Q: What does optB88-vdW give for Na3AgTe (#176) (remark: doubtful)?
A: The density of states within about 0.2 eV of the Fermi level is 0.205 states/eV per atom.

Q: What does PET-OMAD-S (machine-learned potential) give for MgCdO2 (#122)?
A: The shear modulus (Hill average) is 30.65 GPa, the Young's modulus (Hill average) is 84.15 GPa, the elastic constant C11 is 134.2 GPa, the elastic constant C12 is 102.6 GPa, the elastic constant C13 is 98.55 GPa and the elastic constant C33 is 127.0 GPa.

Q: What does MN15-L give for ScTaO4 (scandium tantalate) (#141)?
A: The theoretical smallest direct gap is 5.034 eV.

Q: What does DFT (PBEsol) give for BaCrSO (#11)?
A: The magnetic moment is 0.00 μB/atom.

In experiments on InBi (P4/nmm), the volume is 29.88 Å³/atom (diffraction).
Q: What does DFT-LDA give for zinc-blende indium bismuthide?
A: The volume is 36.4 Å³/atom.

Q: What does r2SCAN meta-GGA give for CaMg6Y (#123)?
A: The theoretical band gap is 0.00 eV.

Q: What does r2SCAN+rVV10 give for Hf4S3Se3Te2 (#156)?
A: The elastic constant C33 is 34.48 GPa, the elastic constant C44 is 7.46 GPa and the Poisson's ratio (Hill average) is 0.243.

Q: What does HSE06 hybrid DFT give for BaSrCaFeSe6 (#216)?
A: The magnetic moment is 0.35 μB/atom.

Task: estimate the r2SCAN meta-GGA result for Ba3Sr4O7 (#71) (uniaxial strain ε = -1.2% along [001]).
Answer: longest distance from Sr to its first shell of neighbours 2.708 Å and mean transverse strain 0.320 %

Experimentally, Na3Sb (hexagonal, Na3As type, P63/mmc) has a band gap of 1.1 eV (n-type).
Q: What does HSE06 hybrid DFT give for cubic sodium antimonide (uniaxial strain ε = +0.5% along [001])?
A: The theoretical smallest direct gap is 1.084 eV, the energy relative to the unstrained cell is -0.035 meV/atom and the uniaxial stress, positive in tension is 0.051 GPa.

Q: What does DFT-LDA give for CsRbV2N4 (#216) (remark: doubtful: it includes the strain energy of another functional's geometry)?
A: The energy of mixing from RbVN2 and CsVN2 in the I-42d structure is 3.757 meV/atom.

Q: What does PET-MAD-S 1.6 (machine-learned potential) give for Sc4AuZn3 (#123)?
A: The elastic constant C44 is 54.78 GPa, the Poisson's ratio (Hill average) is 0.288, the longitudinal speed of sound in a polycrystal is 4.636 km/s, the transverse speed of sound in a polycrystal is 2.529 km/s and the elastic Debye temperature is 316.1 K.

Task: estimate the AM05 result for SbSO (#139) ([110] axis strained by +2%, remaining dimensions unchanged) (remark: without LO-TO splitting).
Answer: highest zone-center phonon 500 cm-1

Q: What does rVV10 give for ClF3 (chlorine trifluoride) (#36)?
A: The lowest optical phonon at the zone centre (negative if imaginary) is 60.65 cm⁻¹.

Task: estimate the r2SCAN meta-GGA result for RhB (P-6m2).
Answer: elastic constant C13 183.6 GPa, elastic constant C33 641.8 GPa, elastic constant C44 102.6 GPa and Poisson's ratio (Hill average) 0.392

Task: estimate the HSE06 hybrid DFT result for γ''-NbNi3.
Answer: density of states within about 0.4 eV of the Fermi level 0.287 states/eV per atom

Task: estimate the HISS result for HfZrNiS4 (#8) (under biaxial strain of +2% in the (001) plane).
Answer: theoretical band gap 1.30 eV

Task: estimate the DFT (PBEsol) result for BaCaCuAg (#38).
Answer: volume 28.5 Å³/atom

Q: What does r2SCAN+D3(BJ)-ATM+SOC give for K4PdPtS4 (#8) (remark: doubtful)?
A: The electron effective mass is 0.99 m_e.

As measured, WN (P-6m2) has a volume of 10.23 Å³/atom (diffraction).
Q: What does DFT (PBEsol) give for δ-tungsten mononitride?
A: The volume is 10.1 Å³/atom.

Q: What does SCAN give for InAuZrCl6 (P3m1) (remark: doubtful)?
A: The hole mass (harmonic mean over directions) is 1.016 m_e.

Task: estimate the SevenNet-0 (machine-learned potential) result for ZrRuFeSi (#216).
Answer: volume 14.3 Å³/atom

When unstrained Bi2Te3 (rhombohedral tetradymite, R-3m) is measured, the band gap is 0.13 eV (earlier experiments).
Task: estimate the HSE06+D3(BJ) result for rhombohedral Bi2Te3 (R-3m) (+1.5% uniaxial strain along [11-20]).
Answer: theoretical band gap 0.55 eV

Task: estimate the DFT (PBEsol) result for PbTi2O5 (#59).
Answer: transverse speed of sound in a polycrystal 2.474 km/s and elastic Debye temperature 340.8 K